r2SCAN+rVV10 predicts that CsInSiS4 (C2, #5) has a bulk elastic modulus of 8 GPa. r²SCAN predicts that LuNbC2 (R-3m, #166) has a bulk elastic modulus of 222 GPa. r²SCAN predicts that sodium metavanadate (NaVO3) (Ama2, #40) has a bulk elastic modulus of 23 GPa. r²SCAN gives YPd2In (P63/mmc, #194) a bulk elastic modulus of 109 GPa. r2SCAN+rVV10 gives Na2RuONBr5 (Pmn21, #31) (nonmagnetic calculation) a bulk elastic modulus of 16 GPa. r²SCAN predicts that GdCo2NiB2 (Cmmm) has a bulk elastic modulus of 200 GPa. r²SCAN gives Eu3Rh8B6 (Fmmm) a bulk elastic modulus of 184 GPa. GGA-PBEsol gives SrLa4Ti4O15 (P321, #150) a bulk elastic modulus of 167 GPa. r²SCAN gives Ti3AlC (Pm-3m) a bulk elastic modulus of 163 GPa. Experimentally, it has a bulk modulus of 140.4 GPa (powder). r²SCAN gives SrMg2F6 (P-31m, #162) a bulk elastic modulus of 74 GPa. r²SCAN predicts that SrTiSiO5 (C2/c, #15) has a bulk elastic modulus of 140 GPa. r²SCAN predicts that CsRbHfCl6 (F-43m) has a bulk elastic modulus of 13 GPa.